[DFT-PBEsol] Hf2Zr2Si3Ge [Pm], under biaxial strain of +2.4% in the (001) plane: atomic volume = 18 Å³ per atom
[DFT-PBEsol] HfTaN2 (hafnium tantalum nitride) [Amm2], +3% uniaxial strain parallel to [001]: mean density of states in a window of roughly ±0.4 eV centred on E_F = 0.318 states/eV per atom, strain energy per atom = 14.40 meV/atom, longitudinal stress in uniaxial tension (+) or compression (−) = 14.07 GPa
[DFT-PBEsol] HfTaSi2 (hafnium tantalum silicide) [R-3m], +1% uniaxial strain parallel to [11-20]: mean strain normal to the load axis = -0.397 %
[DFT-PBEsol] ZrTi3NbN5 (zirconium titanium niobium nitride) [I4mm], under biaxial strain of +1.2% in the (001) plane: mean density of states in a window of roughly ±0.2 eV centred on E_F = 0.400 states/eV per atom, strain energy per atom = 6.055 meV/atom, avg. in-plane stress (+ = tension) = 7.895 GPa
[DFT-PBE] Mg3Sb2P4 [P-43m]: mean density of states in a window of roughly ±0.2 eV centred on E_F = 0.221 states/eV per atom
[DFT-PBE] GeZn2PSb [P4mm]: atomic volume = 22 Å³ per atom
[PET-MAD-S 1.6 (machine-learned potential)] SbTaC2 [P3m1] (remark: without LO-TO splitting): maximum zone-center phonon frequency (no LO-TO splitting) = 695 cm⁻¹
[MS2] gray antimony (Sb): atomic volume = 29 Å³ per atom [measured: volume = 29.96 Å³/atom (4 K, diffraction)]
[PET-MAD-S 1.6 (machine-learned potential)] Pb2SnTiO6 (lead tin titanium oxide) [Fm-3m], under biaxial strain of -1.5% in the (001) plane: atomic volume = 13 Å³ per atom
[RPBE] VSn3S8 (vanadium tin sulfide), freestanding sheet, under an in-plane biaxial strain of +3% (remark: doubtful: the cells may be in different spin or electronic states, so their differences needn't come from the stated change): mean density of states in a window of roughly ±0.2 eV centred on E_F = 0.343 states/eV per atom, spin polarisation near the Fermi level = 95.85 %, maximum spin magnetic moment on a single atom = 0.881 μ_B
[HSE06+D3(BJ)] BeTe [Fm-3m]: calculated energy band gap = 0.0 eV [measured: BeTe (zinc blende, F-43m): band gap = 2.8 eV (300 K, indirect, optical reflection)]
[PBE+D3(BJ)] selenium disulfide (SeS2) [C2]: atomic volume = 24 Å³ per atom
[PBE+D3(BJ)] SnSeS [P-3m1]: density ρ = 5.294 g/cc, mean distance to the closest neighbouring atom = 2.657 Å, lattice constant a = 3.754 Å, unit cell dimension c = 11.81 Å, mean distance between the tin site and the 6 closest atoms = 2.657 Å [measured: a = 3.716 Å (CdI2 type (C6))]
[PBE0@PBE] Bi4SSe3Te2, sheet: ionisation energy = 6.3 eV
[DFT-PBEsol] InBSb2 [P3m1], under an applied pressure of 4.5 GPa: mean density of states in a window of roughly ±0.2 eV centred on E_F = 0.314 states/eV per atom, average Fermi velocity = 5.804 10⁵ m/s
[MACE-MPA-0 (machine-learned potential)] MgZnO2 (magnesium zinc oxide) [C2/m], -3.6% uniaxial strain parallel to [100]: atomic volume = 10 Å³ per atom
[DFT-PBE] Pt4SiGe3 [Pm]: mean density of states in a window of roughly ±0.2 eV centred on E_F = 0.244 states/eV per atom
[PBE+SOC] ZnGeCl6, freestanding sheet, fixed CdGeCl6 cell: electron affinity = 5.0 eV
[DFT (LDA)] PbCuO2 [P4mm]: electronic density of states at the Fermi level N(E_F) = 0.217 states/eV per atom, average Fermi velocity = 5.635 10⁵ m/s, G_VRH = 29.99 GPa, E_Hill = 77.55 GPa, C11 = 196.8 GPa, C12 = 117.4 GPa
[DFT-PBEsol] MnRuNiGe [F-43m]: mean density of states in a window of roughly ±0.2 eV centred on E_F = 0.736 states/eV per atom, average Fermi velocity = 2.898 10⁵ m/s, spin polarisation near the Fermi level = -33.14 %, maximum spin magnetic moment on a single atom = 3.291 μ_B
[DFT-r2SCAN] zinc-blende hafnium nitride, under an applied pressure of 5 GPa (remark: doubtful): average Fermi velocity = 8.042 10⁵ m/s
[PET-OMat-S (machine-learned potential)] Na2MnF4 [I4/mmm]: atomic volume = 15 Å³ per atom
[rVV10] MgGeO2 [P4/nmm] (remark: doubtful): CBM effective mass = 0.49 m_e
[DFT (LDA)] In8SeS4Te3 [Cmm2], +1.5% uniaxial strain along [001]: calculated energy band gap = 0.0 eV
[WC] Fe2Co3Ni3 intermetallic [Pmmm]: mean density of states in a window of roughly ±0.2 eV centred on E_F = 0.805 states/eV per atom, spin polarisation near the Fermi level = -58.27 %, maximum spin magnetic moment on a single atom = 2.730 μ_B
[PET-MAD-S 1.6+D3(BJ) (machine-learned potential)] Ge3Si3N8 [R-3m]: formation energy per atom = -0.7 eV/atom
[DFT-PBEsol] Cd2Mn3O8 (cadmium manganese oxide) [C2/m]: density ρ = 5.930 g/cc, mean distance to the closest neighbouring atom = 1.926 Å, lattice constant a = 10.78 Å, lattice parameter b = 5.787 Å, unit cell dimension c = 4.917 Å, angle between the a and c axes of the conventional cell = 109.0 degrees [measured: a = 10.8, b = 5.8, c = 4.93 Å (powder X-ray diffraction, on the paper's own axes)]
[GW (G₀W₀@PBE)] LaH2F [P6/mmm] (remark: doubtful: the step to a band edge, which was taken from another method's bands, may not hold here): calculated smallest valence-to-conduction band gap at the same k-point = 3.658 eV
[MACE-MPA-0 (machine-learned potential)] willemite-II Si3N4 [I-43d], -1.5% biaxial strain in the (001) plane: atomic volume = 10 Å³ per atom [measured: unstrained Si3N4 (P63/m): volume = 10.39 Å³/atom (200 K, diffraction)]
[DFT-PBE] BST50 (BaSrTi2O6) [Fm-3m], -1% uniaxial strain parallel to [110] (remark: doubtful): reciprocal of the direction-averaged inverse hole effective mass = 1.185 m_e
[PW91] wurtzite aluminum arsenide, -1.2% uniaxial strain parallel to [11-20]: calculated smallest valence-to-conduction band gap at the same k-point = 1.837 eV [measured: unstrained AlAs (F-43m): smallest direct gap = 3.1 eV]
[DFT-PBEsol] ScInAl2N4 [I-4]: formation energy per atom = -1.1 eV/atom